ordered Si2.5Ge1.5C (space group #119) by MACE-MPA-0 (machine-learned potential) (remark: doubtful: it relaxed to a cell whose proportions differ from the given one's by over 8%) => atomic volume 16.3 Å³ per atom
ordered ZnSnSb1.5P0.5 (space group #1) by MACE-MPA-0+D3(BJ) (machine-learned potential) => atomic volume 28.5 Å³ per atom
Si2GeN4 (space group #11) by revPBE+D3(BJ) => atomic volume 11.0 Å³ per atom
Pd2Au3CuSbSi3 (space group Pm) by DFT-PBEsol => atomic volume 16.6 Å³ per atom
Ga4P3N (space group #215) by DFT-PBEsol => atomic volume 17.6 Å³ per atom
ordered In0.8Ga0.2P0.4Sb0.6 (space group #8) by DFT-r2SCAN => atomic volume 29.9 Å³ per atom
Ta3WC4 (space group #221) by PET-OMAD-S (machine-learned potential) => atomic volume 10.8 Å³ per atom
manganese monotelluride (space group #194) by PET-OMat-S (machine-learned potential) (remark: not the ground state) => atomic volume 23.3 Å³ per atom; vs experiment: MnTe (Fm-3m): volume 26.73 Å³/atom (diffraction)
VWMoSi6 (space group #42) by SevenNet-l3i5 (machine-learned potential) => atomic volume 13.4 Å³ per atom
CdGa4As4S (space group R3m) by DFT-PBEsol => atomic volume 23.1 Å³ per atom
HfZr3 (space group P63/mmc) by MACE-MPA-0 (machine-learned potential) => atomic volume 23.2 Å³ per atom
zinc-blende aluminum monophosphide (space group #216) by PET-MAD-S 1.6 (machine-learned potential) => atomic volume 20.5 Å³ per atom
TiRuO4 (space group #65) by DFT-PBE => atomic volume 10.8 Å³ per atom
InGaAlAs3 (space group #156) by PET-MAD-S 1.6+D3(BJ) (machine-learned potential) => atomic volume 24.3 Å³ per atom
BaPbSO5 (space group #8) by SevenNet-l3i5 (machine-learned potential) => atomic volume 17.8 Å³ per atom
YSc2In2N5 (space group #44) by PET-OMAD-S+D3(BJ) (machine-learned potential) => atomic volume 12.0 Å³ per atom
ordered Ga0.5Al0.5 (space group #12) by DFT-PBEsol => atomic volume 16.9 Å³ per atom
2H-stannic sulfide by DFT (LDA) => atomic volume 21.7 Å³ per atom
Al2AsN (space group #123) by PET-OMAD-S (machine-learned potential) => atomic volume 13.6 Å³ per atom
In2AlAsSb2 (space group Imm2) by DFT-r2SCAN => atomic volume 30.7 Å³ per atom
Nb2CO (space group R-3m) by DFT-PBE => atomic volume 11.6 Å³ per atom
GeC (space group R-3m) by PET-OMat-S (machine-learned potential) => atomic volume 12.6 Å³ per atom
Mg2CdZnTeSO2 (space group #6) by revTPSS (remark: doubtful: this method may have relaxed the cell to another structure than the given one) => atomic volume 18.1 Å³ per atom
VW2N3 (space group #38) by PET-OMat-S (machine-learned potential) => atomic volume 9.8 Å³ per atom
ordered In0.25Al0.75 (space group #65) by DFT-PBEsol => atomic volume 18.7 Å³ per atom
vacancy-ordered double perovskite cesium hexabromoplatinate(IV) by PET-OMat-S (machine-learned potential) => atomic volume 37.5 Å³ per atom
Au2Cu2InSn3 (space group #156) by DFT-PBEsol => atomic volume 20.1 Å³ per atom
ordered Al0.25Ga0.75Sb (space group #215) by PET-OMat-S (machine-learned potential) => atomic volume 30.1 Å³ per atom
ordered Ge0.375Si0.625 (space group #6) by MACE-MPA-0 (machine-learned potential) => atomic volume 21.4 Å³ per atom
hexagonal barium cobaltate by DFT-r2SCAN => atomic volume 13.0 Å³ per atom; vs experiment: BaCoO3 (P-6m2): volume 13.11 Å³/atom (diffraction)
ordered Ba4Hf0.5Zr0.5O6 (space group #148) by SevenNet-0 (machine-learned potential) => atomic volume 19.1 Å³ per atom
Sc5AlN6 (space group #12) by DFT-r2SCAN => atomic volume 10.9 Å³ per atom